[r2SCAN+rVV10] magnesium thioaluminate (R-3m, rhombohedral), (0001) surface plane: ionization potential (IP) = 5.60 eV
[r2SCAN] D03 Co3Fe: crystal density = 8.64 g/cm^3, energy above the lowest-energy combination of other phases = 29 meV atom⁻¹, atomization energy per atom = 4.79 eV/atom, N(EF) = 0.89 per eV per atom
[r2SCAN+rVV10] SnMgLi2Se4 (Aem2, orthorhombic), (111) surface plane: E_surf = 0.52 J/m^2
[r2SCAN+rVV10] SrPmCdF7 (P-1), (0001) surface: E_surf = 0.64 J/m^2
[HSE06+D3] ScClF2 (Cmcm, orthorhombic): enthalpy of formation = -3.54 eV/atom
[r2SCAN+rVV10] Sn8In3Ir9K3 (R-3m, rhombohedral): computed band gap = 0.00 eV
[r2SCAN] Bi2Te3O12 (P-3m1, trigonal): average volume per atom = 16.9 Å³/atom
[r2SCAN] Ti6N (P-31m): enthalpy of formation = -0.60 eV/atom
[r2SCAN] NiNb5Ge3 (P6_3/mcm, hexagonal): enthalpy of formation = -0.47 eV/atom
[r2SCAN] SnNb6Se (Pmma, orthorhombic): net magnetization = 0.00 Bohr magnetons per atom
[r2SCAN] AlBe6Mg4LiH24 (Cm, monoclinic): crystal density = 0.93 g/cm^3, energy above the lowest-energy combination of other phases = 68 meV atom⁻¹, atomization energy per atom = 2.63 eV/atom
[r2SCAN] Ni3SbAs (P-6m2): average volume per atom = 14.2 Å³/atom
[r2SCAN] TaAlSi (Fdd2), (110) surface: vacuum work function = 4.44 eV
[r2SCAN] Li5Mo7N12 (Cmc21): net magnetization = 0.00 Bohr magnetons per atom
[r2SCAN] ZrSiS (P4/nmm): bulk modulus B0 = 133 GPa; vs experimental value: bulk modulus = 141 GPa (tetragonal PbFCl-type, high-pressure synchrotron XRD)
[r2SCAN+rVV10] bismuth disulfide (P2_1/c, monoclinic): average volume per atom = 23.6 Å³/atom